First-principles data

| Crystal | Space group | Case | Theory | Remark | Result | experimental value |
|---|---|---|---|---|---|---|
| AgCuIn2 | Pmm2 | at 16 GPa | r2SCAN meta-GGA | - | mean atomic volume 16.5 Å^3/atom | - |
| Fe3Sn | P6_3/mmc, no. 194 | spins alternating (0001) planes | RPBE | - | net magnetization 0.00 μ_B/atom | Fe3Sn (P63/mmc): saturation moment per atom 1.7 μB (single crystal, 2 K, SQUID magnetometry) |
| Si2GeSn | Pmm2 | - | DFT-LDA | without LO-TO splitting | top zone-centre optical mode 454 cm⁻¹ | - |
| CsRbCd2F6 | Fm-3m, no. 225 | +2% uniaxial strain along [111] | HSE06@PBE | - | calculated minimum vertical band gap 5.083 eV | - |
| Si3CO8 | P1, no. 1 | - | DFT (PBEsol) | doubtful | hole conductivity effective mass (directional harmonic mean) 4.654 m0 | - |
| In4SeS3 | P1, no. 1 | +0.75% biaxial strain in the (001) plane | r²SCAN+D3(BJ) | - | calculated minimum vertical band gap 1.888 eV | - |
| Ge3Si | R3m, no. 160 | - | GFN1-xTB (tight binding) | - | mean atomic volume 23.7 Å^3/atom | - |
| scheelite-type PbWO4 | I41/a | - | DFT (PBEsol) | - | E_f -1.94 eV atom⁻¹ | formation enthalpy -268.1 kcal/mol (stolzite) |
| Zn4SeS3 | P-43m | - | DFT (PBEsol) | - | mean atomic volume 20.0 Å^3/atom | - |
| 8H-ZnS | P6_3mc, no. 186 | - | HSE06@PBE | - | calculated minimum vertical band gap 3.332 eV | band gap 3.83 eV (8H) |
| HfVTi2O8 | Pmm2 | - | r2SCAN meta-GGA | doubtful | maximum atom-resolved spin moment 0.856 μ_B | - |
| SnSSe | - | two-dimensional crystal | PET-OMat-S+D3(BJ) (machine-learned potential) | - | average in-plane Young's modulus of the sheet 59.36 N/m | - |